Computed values

crystal; space group; system; measured; method; remark; result
rubidium indium sulfide RbInS2; C2/c; -; volume 29.33 Å³/atom (diffraction); HSE06; -; atomic volume 30.5 Å³ per atom
AlTa2C MAX phase; P63/mmc; -; -; vdW-DF-cx; -; "elastic tensor component C33 339 GPa; elastic tensor component C44 159 GPa; elastic tensor component C66 116 GPa"
LiMgVO4; Cmcm; -; volume 10.80 Å³/atom (293 K, diffraction); LDA; -; atomic volume 10.3 Å³ per atom
B1 PbS; -; -; shear modulus 31.9 GPa (galena, 298 K, Voigt-Reuss-Hill average), Young's modulus 71.5 GPa (galena), Poisson's ratio 0.28 (galena, isotropic mean value for mineral), C11 127 GPa (rock salt, 300 K), C12 29.8 GPa (300 K); PBE; -; "shear modulus (isotropic average) 30.3 GPa; isotropic Young's modulus 76.3 GPa; Poisson's ratio of a randomly oriented polycrystal 0.260; elastic tensor component C11 125 GPa; elastic tensor component C12 16.9 GPa; elastic tensor component C13 16.9 GPa"
cubic Y2O3; Ia-3; -; formation enthalpy -1906.7 kJ/mol, or -3.9523 eV/atom; PBE; -; formation enthalpy -3.58 eV atom⁻¹
tetragonal zircon BiVO4; I41/amd; -; -; BLYP; -; "elastic tensor component C33 242 GPa; elastic tensor component C44 33.6 GPa; elastic tensor component C66 12.1 GPa"
Tl2Hg3S4; C2/c; -; -; r2SCAN+rVV10, corrected for spin-orbit coupling; -; formation enthalpy -0.29 eV atom⁻¹
calciotantite (Ta4CaO11); -; -; -; PBEsol; -; high-frequency dielectric constant ε∞ 5.18
zircon-type TmPO4; -; -; formation enthalpy -1965 kJ/mol (powder, 298.15 K, oxide-melt solution calorimetry); r2SCAN+D3; -; formation enthalpy -3.38 eV atom⁻¹
Cu3Mg(OH)6Cl2; P-3m1; -; -; vdW-DF2; -; spin moment of copper 0.60 Bohr magnetons
A15 V3Si; Pm-3n; -; Young's modulus 213 GPa (ultrasonic), Poisson's ratio 0.298, C11 287.3 GPa (A15, single crystal, 298 K), C12 151 GPa (single crystal, 77 K, ultrasonic); r2SCAN+D4; -; "shear modulus (isotropic average) 88.3 GPa; isotropic Young's modulus 232 GPa; Poisson's ratio of a randomly oriented polycrystal 0.315; elastic tensor component C11 343 GPa; elastic tensor component C12 143 GPa; elastic tensor component C13 143 GPa"
SbF3; Ama2; -; -; r2SCAN; -; calculated direct band gap 5.50 eV
AlGdO3 perovskite; Pnma; -; -; RPBE; in its own antiferromagnetic order; magnetic moment per atom 0.00 Bohr magnetons per atom
inverse spinel In2MgS4; Imma; r2SCAN-optimized structure; -; PBE0; -; calculated band gap 2.64 eV
MgCs2Ge3Se8; P212121; -; a = 7.663, b = 12.724, c = 17.772 Å (293 K, diffraction, on the paper's own axes); MS2; -; "lattice parameter along the a axis 7.744 Å; length of lattice vector b 13.325 Å; unit cell dimension c 17.888 Å"
SrO2; I4/mmm; -; a = 5.03 Å (CaC2 type, larger face-centred tetragonal cell); r2SCAN; -; "lattice parameter along the a axis 3.538 Å; unit cell dimension c 6.675 Å"
Ga3Nd3Ge2O10S3; P-62c; -; -; vdW-DF-cx; -; atomic volume 15.2 Å³ per atom
kyawthuite (BiSbO4); -; -; volume 12.86 Å³/atom (293 K, diffraction); rVV10; -; atomic volume 13.7 Å³ per atom
barium aluminum selenide BaAl4Se7; Pc; structure relaxed with r2SCAN+rVV10; -; G₀W₀@r2SCAN; -; calculated direct band gap 4.15 eV
RhAs3; Im-3; -; a = 8.451 Å (diffraction); AM05; -; lattice parameter along the a axis 8.446 Å
tetragonal InTlTe2; I4/mcm; structure relaxed with r2SCAN+rVV10; -; QSGW; -; calculated direct band gap 1.60 eV
chalcopyrite ZnGeAs2; -; -; a = 5.67, c = 11.15 Å; HSE06; -; "lattice parameter along the a axis 5.698 Å; unit cell dimension c 11.234 Å"
rock-salt RbF; Fm-3m; -; formation enthalpy -549.3 kJ/mol (298 K); MACE-MPA-0 (a learned potential that was trained on PBE), at its own relaxed structure and not DFT's; -; formation enthalpy -2.65 eV atom⁻¹
magnesium iron oxide MgFe2O4; Imma; -; -; BLYP; -; "lattice parameter along the a axis 5.978 Å; length of lattice vector b 6.046 Å; unit cell dimension c 8.407 Å"
wurtzite BeO; P63mc; -; a = 2.698, c = 4.38 Å (hexagonal); r2SCAN; -; "lattice parameter along the a axis 2.695 Å; unit cell dimension c 4.375 Å"
rock-salt CdO; -; -; zone-centre LO phonon 65.5 meV, or 528 cm⁻¹; optB86b-vdW; the same as without the splitting, since it is a metal in optB86b-vdW; maximum phonon frequency at Γ with the non-analytical term correction 254 cm^-1
alpha-Dy2S3; -; -; a = 10.624, b = 3.866, c = 10.444 Å (X-ray diffraction, on the paper's own axes); r2SCAN0; -; "lattice parameter along the a axis 7.288 Å; length of lattice vector b 3.870 Å; unit cell dimension c 15.128 Å"
FeSi-type CoSi; -; -; C44 115.9 GPa (single crystal, 300 K); PBEsol; -; "elastic tensor component C33 407 GPa; elastic tensor component C44 131 GPa; elastic tensor component C66 131 GPa"
thallium tantalum sulfide Tl4Ta2S11; P-1; -; -; revTPSS; -; calculated band gap 1.53 eV
rock-salt PbTe; Fm-3m; -; zone-centre TO phonon 32 cm⁻¹; revTPSS; -; zone-centre transverse optical phonon frequency 43.5 cm^-1
YbAgGe; P-62m; -; ordered moment 1.62 μB (for Yb, neutron diffraction); vdW-DF-cx; -; spin moment of ytterbium 0.00 Bohr magnetons
tetragonal MoBaO4; -; -; -; r2SCAN+D3; the highest polar mode's; zone-centre transverse optical phonon frequency 817 cm^-1